With PBEsol, we obtain for macedonite (lead(II) titanate) (+1.6% uniaxial strain along [110]) a frequency of the lowest Γ-point optical mode (negative values denote imaginary frequencies) of 73.04 cm^-1, an orientationally averaged electronic relative permittivity ε_r,∞ of 7.369 and a n_∞ (orientational average) of 2.715. Experiment gives unstrained PbTiO3 (P4mm) an electronic permittivity of 6.25 and a refractive index of 2.668 (ceramic, at 633 nm).
Calculations on rhombohedral BN2Sb in R3m, No. 160 (-0.8% biaxial strain in the (0001) plane) with PET-OMAD-S (machine-learned potential) yield a strain energy E_s of 2.327 meV/atom and a mean biaxial stress (tension positive) of -4.427 GPa.
With PBE+U, we obtain for Fe4PbMn3O12 in Immm a volume per atom of 11 Å^3/atom.
With PBE, we obtain for monoclinic Al5Cu2IrNi2 in Cm, No. 8 (+2% biaxial strain in the (001) plane) a calculated band-gap energy of 0.0 eV.
Calculations on an ultrathin sheet of molybdenum(IV) selenide (+2% uniaxial strain in its plane, at right angles to a shortest lattice vector) with Stillinger-Weber (force field) (remark: without LO-TO splitting) yield an ω_max(Γ) of 404 cm^-1.
With r2SCAN+D3(BJ), we obtain for monoclinic ordered WSe1.75Te0.25 in Pm, No. 6 (+0.8% biaxial strain in the (001) plane) an a of 5.804 Å, a length of lattice vector b of 3.354 Å, a unit-cell parameter c of 13.22 Å, a density ρ of 9.133 g cm⁻³, a mean nearest-neighbor separation of 2.551 Å and a minimum distance from Te to its nearest neighbors of 2.707 Å.
With PBE+U, we obtain for tetragonal AgGdMnO4 in P4/nmm, No. 129 an a of 3.701 Å and a unit-cell parameter c of 12.93 Å.
With r2SCAN+rVV10, we obtain for Ta2WMoSe8 in Pmm2 (+3.6% biaxial strain in the (010) plane) a volume per atom of 23 Å^3/atom.
Calculations on cubic lithium hydride in Fm-3m, No. 225 (+2% biaxial strain in the (001) plane) with PBEsol (remark: without LO-TO splitting) yield an ω_max(Γ) of 677 cm^-1. When unstrained LiH (Fm-3m) is measured, the highest zone-centre phonon is 592.4 cm⁻¹.
Calculations on orthorhombic Co11Mo2NiTa2 in Amm2, No. 38 (-2.25% biaxial strain in the (001) plane) with PBEsol (remark: doubtful) yield a strain energy E_s of 19.70 meV/atom.
With r2SCAN, we obtain for Ca2AgAuP2 in P-6m2 a calculated band-gap energy of 0.0 eV.
Calculations on 1T-SnSe2 in P-3m1 with PBE+D3(BJ) yield an a of 3.834 Å, a unit-cell parameter c of 6.002 Å, a density ρ of 6.012 g cm⁻³ and a mean nearest-neighbor separation of 2.727 Å. Measurements on SnSe2 (P-3m1) find a = 3.81, c = 6.14 Å (single crystal) and a density of 6.01 g/cm³ (trigonal).